Calculated properties

compound; space group; case; method; remark; calculated band gap [eV]; expt.
GeSi2O6; C222; -; HSE06@PBE; -; 6.40; -
CuNa₂LiTe₂; P6̄m2; -; PBEsol; -; 0.69; -
Ga₂In₂Se₃Te; P3m1; +1.5% biaxial strain in the (0001) plane; HSE06; doubtful: the step to a band edge, which was taken from another method's bands, may not hold here; 0.42; -
SnSi₅; P3m1; on the lattice of GeSi5; revPBE; -; 0.00; -
InGa6As7; R3m; at 6 GPa; PBEsol; -; 0.43; -
InBP₂; P4̄m2; -; revTPSS; doubtful: the gap is so narrow that the bands may be crossed or inverted; 0.12; -
Cs3Tl2Cl5; P4/mmm; -; HSE06@PBE; -; 4.59; -
hexagonal HfB₂; -; +1.6% uniaxial strain along [0001]; LDA (VWN); -; 0.00; unstrained HfB2 (P6/mmm): band gap 0 eV (a metal, no gap)
SnZrS₃Se; P3m1; at 1.5 GPa; GW (G0W0@PBE); -; 0.95; -
AlIn₂P₂Sb; Imm2; -; PBE0; -; 1.63; -
GaInAl₂O₆; R3; +2% biaxial strain in the (0001) plane; HSE06@PBE; -; 4.18; -
BP; F4̄3m; on the lattice of BAs; GW (G0W0@PBE); -; 2.15; unstrained BP (zinc blende, F-43m): band gap 2.0 eV
Ga₂BiLaO₆; P4/mmm; -; PBE0@PBE; -; 4.61; -
Sn₅Li₁₃; P3̄m1; +0.8% uniaxial strain along [1-100]; r2SCAN; -; 0.00; -
GeSi₄C₅; I4̄m2; -; r2SCAN; -; 1.73; -
Mo3C2; P63/mmc; -; LDA; -; 0.00; band gap 0 eV (complex hexagonal, a metal, no gap)
Ge₂SiN₄; Cc; -; HSE06@PBE; -; 3.80; -
Al₃GaPAs₃; Cm; -; PBE; -; 1.39; -
Sn₃ZrS₈; -; two-dimensional (2D) nanosheet, +1.5% uniaxial strain in its plane, at right angles to a shortest lattice vector; r2SCAN; -; 0.99; -
CdHfMoO6; P312; -; PBE; -; 2.17; -
α-HgI₂; -; -1.2% biaxial strain in the (001) plane; PBEsol0; -; 2.62; unstrained HgI2 (P42/nmc): band gap 2.13 eV
Al₄La; I4/mmm; on the lattice of SrAl4; PBE; -; 0.00; -
Tl; P63/mmc; at 4.5 GPa; PBE; -; 0.00; Tl (P63/mmc) at ambient pressure: band gap 0 eV (a metal, no gap)
MnTe; Fm3̄m; +1% biaxial strain in the (111) plane; PBE; not the ground state; 0.00; unstrained MnTe (NiAs type, P63/mmc): band gap 1.27 eV
tetragonal BaTiO3; P4mm; -; PBE; -; 1.82; band gap 3.3 eV (perovskite, approximate)
Ge₃N₄; I4̄3d; -; PBE0@PBE; -; 4.05; -
NaC; I4₁/acd; +2.25% biaxial strain in the (001) plane; HSE06@PBE; -; 4.68; -
NbRbO₃; Pm; on the lattice of KNbO3; PBEsol; doubtful: the cells may differ in a second way, such as a distortion that only some of them made, so their differences needn't come from the stated change; 1.56; -
InAl3O6; Cm; +1% biaxial strain in the (001) plane, other dimensions held; HSE06@PBE; -; 4.69; -
Pb₂TiS₆; P3̄m1; -1.5% biaxial strain in the (0001) plane; PBE+D3(BJ); -; 0.00; -
Ni₂Pt₂GeSi; Cm; on the lattice of Pt2Pd2GeSi; PBE; -; 0.00; -
InAgAsCl; P3m1; +2% biaxial strain in the (0001) plane, other dimensions held; HSE06@PBE; -; 0.89; -